Simulation summary

F₅O₃V₄ in Imm2, no. 44 by HISS (remark: doubtful: the cells may be in different spin or electronic states, so their differences needn't come from the stated change) → calculated widest gap near the Fermi level 1.763 eV, calculated gap between filled and empty levels 1.763 eV, largest spin moment on one atom 1.998 μB
stannite-type CdCu₂SnTe₄ by PBE0-1/3 (remark: doubtful) → calculated widest gap near the Fermi level 1.812 eV
chalcopyrite copper gallium telluride, arsenic on the gallium site, 25% As by HSE06 → calculated widest gap near the Fermi level 0.835 eV, calculated gap between filled and empty levels 0.835 eV; vs experiment: undoped CuGaTe2 (chalcopyrite, I-42d): band gap 1.23 eV
Cd₇S₆Se in R3m, no. 160 by HSE06 → calculated widest gap near the Fermi level 1.688 eV, calculated gap between filled and empty levels 1.688 eV
CaB2H8 in P42/m, Al substituting for B, 1 in 8 by mBJ → calculated widest gap near the Fermi level 6.366 eV, calculated gap between filled and empty levels 6.366 eV
delafossite CuInO2 in R-3m, Zr substituting for In, 1 in 7 by r2SCAN → calculated widest gap near the Fermi level 0.763 eV, calculated gap between filled and empty levels 0.000 eV
GeI₃Tl in Pnma, no. 62, neutral germanium vacancy, 40-atom cell by DD-r2SCANH → calculated widest gap near the Fermi level 1.998 eV, calculated gap between filled and empty levels 0.749 eV
SSe₂Te₃Zn₆ in Cm, no. 8 by r2SCANh → calculated widest gap near the Fermi level 1.463 eV, calculated gap between filled and empty levels 1.463 eV
orthorhombic magnesium germanium nitride, phosphorus on the nitrogen site (site 2 of 2), 1 in 16 by optB88-vdW → calculated widest gap near the Fermi level 2.301 eV, calculated gap between filled and empty levels 2.301 eV; vs experiment: MgGeN2 (Pna21): band gap 4.28 eV (film, optical transmittance)
BaWO₄ (barium tungstate) in C2/c, no. 15, palladium on the tungsten site, 1 in 4 by optB88-vdW → calculated widest gap near the Fermi level 2.652 eV, calculated gap between filled and empty levels 0.939 eV
CdPb₆Te₇ in I4/mmm, no. 139 by HSE06 → calculated widest gap near the Fermi level 0.846 eV, calculated gap between filled and empty levels 0.846 eV
AsNi₂O₆Sc in R3, no. 146, titanium on the scandium site, 1 in 4 by PBEsol+U → calculated widest gap near the Fermi level 2.403 eV
ordered Sc₀.₁₂₅In₀.₇₅Ga₀.₁₂₅N in Pm, no. 6, neutral gallium antisite on the indium site (site 5 of 6), 32-atom cell by r2SCAN → calculated widest gap near the Fermi level 0.627 eV, calculated gap between filled and empty levels 0.627 eV
Cd4Hg3S6Se in P1, Sb substituting for S (site 6 of 6), 1 in 12 by r2SCANh → calculated widest gap near the Fermi level 0.260 eV, calculated gap between filled and empty levels 0.000 eV
Na2HgBr4 in Cmmm, neutral Hg vacancy, 28-atom cell by r2SCAN → calculated widest gap near the Fermi level 2.326 eV, calculated gap between filled and empty levels 0.000 eV
BaBe₂N₂ in I4/mcm, no. 140 by PBEsol → calculated widest gap near the Fermi level 1.236 eV, calculated gap between filled and empty levels 1.236 eV
ordered Cd₀.₁₂₅Zn₀.₈₇₅S₀.₈₇₅Se₀.₁₂₅ in Pm, no. 6, neutral hydrogen interstitial, 32-atom cell by HSE06 → calculated widest gap near the Fermi level 2.032 eV, calculated gap between filled and empty levels 0.000 eV
ilmenite zinc metastannate, iron on the tin site, 1 in 8 by M08-SO (remark: doubtful: the run may have ended in a false, metastable or unconverged electronic or spin state) → calculated widest gap near the Fermi level 5.338 eV, calculated gap between filled and empty levels 5.338 eV, net spin moment of the cell 2 μB, largest spin moment on one atom 2.678 μB; vs experiment: undoped ZnSnO3 (R-3): band gap 3.7 eV (powder, optical absorption)
HfO₆Pb₂Sn in R3, no. 146, gallium on the lead site (site 1 of 2), 1 in 6 by SCAN → calculated widest gap near the Fermi level 0.839 eV, calculated gap between filled and empty levels 0.839 eV
MgCdSe2 in Cm by HSE06 → calculated widest gap near the Fermi level 2.458 eV, calculated gap between filled and empty levels 2.458 eV
K2AgSb in Cmcm, Se substituting for Sb, 8.33% Se by HSE06 → calculated widest gap near the Fermi level 1.628 eV, calculated gap between filled and empty levels 0.000 eV
Al₂As₇GaIn₄ in Cm, no. 8, germanium on the arsenic site (site 3 of 7), 1 in 21 by HSE06 → calculated widest gap near the Fermi level 1.011 eV, calculated gap between filled and empty levels 0.000 eV
cubic indium phosphide in F4̄3m, no. 216, nickel on the indium site, 1 in 16 by HSE06 (remark: doubtful) → calculated widest gap near the Fermi level 0.482 eV; vs experiment: undoped InP (cubic (-43m), F-43m): band gap 1.35 eV
ordered Hg₀.₅Zn₀.₅Se in P4̄m2, no. 115, neutral mercury antisite on the selenium site, 32-atom cell by EV93 → calculated widest gap near the Fermi level 0.432 eV, calculated gap between filled and empty levels 0.432 eV